Task: estimate the DFT (r2SCAN) result for Ti2Ag3 (space group C2/m, monoclinic) (remark: doubtful: two programs disagree under PBEsol).
Answer: magnetization M 0.7 μB per atom

Task: estimate the DFT-PBEsol result for pyrite-type SiO2 (space group Pa-3) (at 3 GPa).
Answer: εs 15
In the lab, SiO2 (amorphous, vitreous silica) at ambient pressure shows a static permittivity of 4.

Q: What does DFT (r2SCAN) give for BaRuAs (space group P4/nmm, tetragonal) (remark: without LO-TO splitting)?
A: The ω_max(Γ) is 266 cm^-1.

Q: What does DFT (LDA) give for SrC6 (space group R-3m)?
A: The elastic stiffness c33 is 128.0 GPa, the elastic stiffness c44 is 17.51 GPa and the polycrystalline Poisson's ratio ν (Hill average) is 0.242.

Task: estimate the HSE12s result for Ta2Pd (space group I4/mmm).
Answer: lowest Γ-point phonon frequency excluding acoustic modes (imaginary reported as negative) 92.02 cm^-1

Task: estimate the BEEF-vdW result for Ba2Zn4AlGaCd2 (space group Amm2).
Answer: E_form -0.3 eV/atom

Q: What does PET-OMat-S (machine-learned potential) give for Co4Pt (space group Immm, orthorhombic)?
A: The bulk modulus B0 is 166 GPa.

Q: What does DFT-PBEsol give for Ruddlesden-Popper K3Zn2F7 (+0.8% (100) biaxial strain)?
A: The atomic volume is 15 Å3/atom.
Experiment gives unstrained K3Zn2F7 (I4/mmm) a volume of 14.54 Å³/atom (diffraction).